DFT results

chalcopyrite GaLiSe2 / SevenNet-0 (machine-learned potential) / cell volume per atom: 24.3 Å³/atom; vs lab value: GaLiSe2 (Pna21): volume 22.98 Å³/atom (diffraction)
tetragonal AlBGa2Sb4 (P-42m, tetragonal) / B1WC / cell volume per atom: 25.4 Å³/atom
rhombohedral Al3As2Ga2P3 (R3m, rhombohedral) / DFT (PBEsol) / cell volume per atom: 21.3 Å³/atom
monoclinic AsN3NbTa3 (Cm, monoclinic) / r2SCAN meta-GGA / cell volume per atom: 12.4 Å³/atom
1T-PdSe2 / HSE06 hybrid DFT / cell volume per atom: 20.3 Å³/atom; vs lab value: PdSe2 (Pbca): volume 21.20 Å³/atom (diffraction)
antiperovskite Sr3NSb (Pm-3m) / PET-OMat-S+D3(BJ) (machine-learned potential) / cell volume per atom: 27.4 Å³/atom
tetragonal CGeSi2 (P-4m2, tetragonal), at 7.5 GPa / r2SCAN+D3(BJ)-ATM / cell volume per atom: 14.1 Å³/atom
orthorhombic MoTaW6 (Cmmm, orthorhombic) / PET-OMat-S (machine-learned potential) / cell volume per atom: 16.3 Å³/atom
rhombohedral Ge5SSe3Te (R3m, rhombohedral), (0001) in-plane biaxial strain of -1% / HSE06 hybrid DFT / cell volume per atom: 23.5 Å³/atom
tetragonal Cd2GaLiO4 (I-42m, tetragonal) / BLYP / cell volume per atom: 14.8 Å³/atom
BaCdF4 (Cmc21) / r2SCAN meta-GGA / cell volume per atom: 17.1 Å³/atom
LaIn3 (I4/mmm) / MACE-MPA-0 (machine-learned potential) / cell volume per atom: 28.1 Å³/atom